Simulation summary

DFT (LDA) run on Cr3Si-type Nb3Sb, under biaxial strain of -1.2% in the (001) plane finished: volume = 17 Å³/atom; vs experiment: unstrained Nb3Sb (Pm-3n): volume 18.24 Å³/atom (diffraction)
DFT-PBEsol run on TiPdTe2S2 (P2/m) finished: volume = 21 Å³/atom
DFT-PBE run on Li3Ge (Fm-3m) finished: volume = 16 Å³/atom
DFT (r2SCAN) run on InGaSe2 (I222) finished: volume = 26 Å³/atom
PBE+D3(BJ) run on Hg3S2Te (C2), P1 ordered phase, 27% dissimilar pairs finished: volume = 26 Å³/atom
Stillinger-Weber (force field) run on Zn2SSe (P63mc) finished: volume = 21 Å³/atom
DFT-PBE run on Sr2TiMoO6 (P4/mmm) finished: volume = 13 Å³/atom
GFN1-xTB (tight binding) run on WMoSe4 (P-3m1) finished: volume = 19 Å³/atom
GFN1-xTB (tight binding) run on AlB5N6 (R32), under biaxial strain of -2% in the (0001) plane finished: volume = 10 Å³/atom
PET-OMat-S (machine-learned potential) run on Co7Cu3 (Amm2) finished: volume = 11 Å³/atom
DFT-PBEsol run on CoAl (P-3m1) finished: volume = 13 Å³/atom
DFT (r2SCAN) run on Sn2Ge3Si7 (P3m1) finished: volume = 23 Å³/atom